Computed values

HfTiNbSn (P4mm), +1.6% biaxial strain in the (001) plane, other dimensions held | hybrid DFT (HSE06) | theoretical bandgap 0.00 eV
MnAl2TiO6 (R3), +0.5% biaxial strain in the (0001) plane | AM05 (remark: not the ground state) | largest local magnetic moment (spin contribution) 4.447 μ_B
Sr2CdGeN (P21/m), -3% biaxial strain in the (001) plane, other dimensions held | vdW-DF2 | electronic density of states near the Fermi level (within about 0.2 eV) 0.431 states/eV per atom
Zn3Ga3Si2TaO14 (P321), on the lattice of Zn3Al3Si2TaO14 | hybrid DFT (HSE06) | theoretical minimum direct band gap 5.012 eV
MgCd4S4Te (R3m), +1.2% uniaxial strain along [0001] | hybrid DFT (HSE06) | a-axis lattice constant 4.212 Å | lattice parameter c 52.35 Å | crystal density 4.520 g/cc | average nearest-neighbor distance ⟨d_NN⟩ 2.556 Å | shortest Cd–neighbor distance in the first coordination shell 2.540 Å | maximum first-shell Cd–neighbour separation r_max 2.843 Å
Li2ZnBr2I2 (P1) | DFT (PBEsol) | crystal density 3.895 g/cc | average nearest-neighbor distance ⟨d_NN⟩ 2.501 Å | a-axis lattice constant 5.839 Å | unit-cell edge length b 5.962 Å | lattice parameter c 7.255 Å | mean Li-site bond distance (CN = 4) 2.639 Å
C4Cl3CoO4Ge (R3) | rVV10 | E_f -0.89 eV atom⁻¹
Mg2C3 (C2/m) | BLYP | E_f -0.09 eV atom⁻¹; vs experiment: Mg2C3 (Pnnm): formation enthalpy = 79.5 kJ/mol (298 K)
CuPbSiP3 (Cm) | DFT (r2SCAN) | mean Pb-site bond distance (CN = 4) 2.625 Å
Y3Pd2In3 (P-62m), -2.4% biaxial strain in the (0001) plane | DFT (r2SCAN) | average volume per atom 23.0 Å^3/atom
SrIr2O6 (P-31m), +0.75% uniaxial strain along [0001] | hybrid DFT (HSE06) | magnetic moment 0.44 μB/atom
Zr2Ir2InAl (P-6m2) | DFT (r2SCAN) | theoretical bandgap 0.00 eV
VMo8 (I4/mmm) | BEEF-vdW | average volume per atom 15.6 Å^3/atom
C4H16Cl6N2Pt (Immm) | mBEEF (remark: doubtful) | electron effective mass m* 1.71 m_0
Al2SSe2 (I41md), -2.4% uniaxial strain along [110] | hybrid DFT (HSE06) | mean strain normal to the load axis 1.012 %
SiSe2 (Ibam), -1.5% uniaxial strain along [100] | SevenNet-l3i5+D3(BJ) (machine-learned potential) | average volume per atom 26.3 Å^3/atom; vs experiment: unstrained SiSe2 (Ibam): volume = 28.25 Å³/atom (diffraction)
Pd2Ni2Al (I4/mmm) | WC | electronic density of states near the Fermi level (within about 0.2 eV) 0.932 states/eV per atom | spin polarization near the Fermi level -56.09 % | largest local magnetic moment (spin contribution) 0.578 μ_B
rock-salt InP, at 1 GPa | DFT (r2SCAN) | electronic density of states near the Fermi level (within about 0.2 eV) 0.496 states/eV per atom | average v_F 7.133 10⁵ m/s | Voigt–Reuss–Hill shear modulus 42.73 GPa | VRH-averaged elastic modulus E 110.6 GPa | elastic constant C11 168.8 GPa | elastic constant C12 49.84 GPa; vs experiment: InP (F-43m) at ambient pressure: shear modulus = 34.3 GPa (isotropic average of measured elastic constants), Young's modulus = 86 GPa
La2Au6Tl (P-3m1) | DFT (r2SCAN) | crystal density 13.31 g/cc | average nearest-neighbor distance ⟨d_NN⟩ 2.917 Å | a-axis lattice constant 6.560 Å | lattice parameter c 5.567 Å | mean Tl-site bond distance (CN = 6) 2.827 Å
Ba2Li2HfS5 (C2/m) | r2SCAN+rVV10 | E_f -2.09 eV atom⁻¹
Zr3TaNb8 (R3m) | SevenNet-0 (machine-learned potential) (remark: without LO-TO splitting) | highest-frequency Γ mode without LO–TO splitting 213 1/cm
MgCdO2 (P4/mmm) | DFT (PBEsol) | elastic constant C33 241.0 GPa | elastic constant C44 72.58 GPa | Poisson's ratio (Voigt–Reuss–Hill average) 0.297 | longitudinal sound velocity v_l (polycrystalline) 6.365 km s⁻¹ | isotropic aggregate V_S 3.417 km s⁻¹ | elastic Debye temperature θ_D 502.0 K
PbCd2HgSe4 (Aem2) | hybrid DFT (HSE06) | E_f -0.53 eV atom⁻¹
BaCa5O6 (C2/m) | rigid-ion Morse (force field) | average volume per atom 14.7 Å^3/atom
M-carbon (C) (C2/m) | DFT (r2SCAN) | minimum pair distance r_min around C sites 1.498 Å
NaBaZrNbO6 (F-43m) | DFT (PBEsol) | theoretical minimum direct band gap 2.330 eV
Pt3FeNi4 (Pmm2) | MGGAC | electronic density of states near the Fermi level (within about 0.2 eV) 0.652 states/eV per atom | spin polarization near the Fermi level -55.18 % | largest local magnetic moment (spin contribution) 3.261 μ_B
Hf7AlC2N2 (Pmm2), +3% biaxial strain in the (001) plane, other dimensions held | r2SCAN-L | electronic density of states near the Fermi level (within about 0.4 eV) 0.499 states/eV per atom
MgHf4Co5 (P4/mmm) | optB88-vdW | electronic density of states near the Fermi level (within about 0.2 eV) 0.970 states/eV per atom
SbGa3Se6 (P21/m), on the lattice of SbAs3Se6 | evGW@r2SCAN | theoretical minimum direct band gap 1.729 eV
Fe2CoPt2Ni3 (Pmmm), at 8 GPa | DFT (PBEsol) | electronic density of states near the Fermi level (within about 0.2 eV) 0.687 states/eV per atom | spin polarization near the Fermi level -41.37 % | largest local magnetic moment (spin contribution) 2.874 μ_B
Pb3Nb2O8 (R-3m) | SG4 | average volume per atom 15.9 Å^3/atom